compound	space group	system	theory	atomic volume [Å³ per atom]	measured
B19 IrW	Pmma	-	HSE06	14.7	volume = 14.78 Å³/atom (diffraction)
In3B2NAs4	R3m	-	HSE06	19.4	-
intermetallic Y2AgSn	Fm-3m	-	vdW-DF-cx	24.4	-
yttrium scandium tungsten oxide Y5ScWO12	P1	-	PBEsol	13.0	-
silver gallium aluminum selenide AgGa4AlSe8	P-42m	-	PBEsol	24.2	-
L12 Co3Ta	-	-	LDA	11.3	volume = 12.36 Å³/atom (diffraction)
intermetallic YTi2Fe3	P4/mmm	-	LDA	13.5	-
Sr3SeTe2	Immm	-	PBEsol	33.9	-
Ti4SiC2S	P-6m2	-	HSE06	12.4	-
W3Zr3Ge2Si	P-62m	-	r²SCAN	17.1	-
chalcopyrite ZnSiAs2	I-42d	at 2 GPa	MACE-MPA-0 (machine-learned potential)	21.8	-
AlGa5N2P4	P3m1	-1.6% isotropic strain within the (11-20) plane	PBEsol	16.8	-